Calculated properties

Within r2SCAN meta-GGA, Ga4PN2Sb (Pm) (remark: without LO-TO splitting) is found to have a maximum zone-center phonon frequency (no LO-TO splitting) of 573 1/cm.

Sr2Mn3As2O2 (I-4m2) (on the lattice of Ba2Mn3As2O2) was studied in DFT (PBEsol) (remark: without LO-TO splitting), where its maximum zone-center phonon frequency (no LO-TO splitting) equals 435 1/cm.

Within r2SCAN+D3(BJ), In2Ga2Se3Te (Cm) (+2% biaxial strain in the (100) plane) (remark: without LO-TO splitting) is found to have a maximum zone-center phonon frequency (no LO-TO splitting) of 277 1/cm.

Pt₂P₃N (P2₁, no. 4) (-3% uniaxial strain along [010]) was studied in r2SCAN meta-GGA (remark: without LO-TO splitting), where its maximum zone-center phonon frequency (no LO-TO splitting) equals 734 1/cm.

AsOF (Pna21) was studied in HSE06+D3(BJ) (remark: without LO-TO splitting), where its maximum zone-center phonon frequency (no LO-TO splitting) equals 834 1/cm.

MgAg₂SnSe₄ (I-42m, no. 121) was studied in SevenNet-l3i5+D3(BJ) (machine-learned potential) (remark: without LO-TO splitting), where its maximum zone-center phonon frequency (no LO-TO splitting) equals 278 1/cm.

CsRbSe (F-43m) was studied in DFT-LDA (remark: without LO-TO splitting), where its maximum zone-center phonon frequency (no LO-TO splitting) equals 114 1/cm.

Within r2SCAN meta-GGA, MnAl (P4/mmm, no. 123) (at 15 GPa) (remark: doubtful: the cell isn't fully relaxed; without LO-TO splitting) is found to have a maximum zone-center phonon frequency (no LO-TO splitting) of 387 1/cm.

Within r2SCAN meta-GGA, NbCoGa₂ (P4/mmm, no. 123) (remark: without LO-TO splitting) is found to have a maximum zone-center phonon frequency (no LO-TO splitting) of 253 1/cm.

In₃P₂Sb (I-4m2, no. 119) was studied in PET-OMat-S (machine-learned potential) (remark: without LO-TO splitting), where its maximum zone-center phonon frequency (no LO-TO splitting) equals 282 1/cm. In the lab, In3P2Sb (alloy, F-43m) shows a highest zone-centre phonon of 295 cm⁻¹ (film, room-temperature Raman scattering).

AlAsSiSe (P3m1) (+2% uniaxial strain along [11-20]) was studied in optB88-vdW (remark: without LO-TO splitting), where its maximum zone-center phonon frequency (no LO-TO splitting) equals 486 1/cm.

Within r2SCAN meta-GGA, LaMoN₃ (Pmc2₁, no. 26) (-1.6% uniaxial strain along [010]) (remark: without LO-TO splitting) is found to have a maximum zone-center phonon frequency (no LO-TO splitting) of 937 1/cm.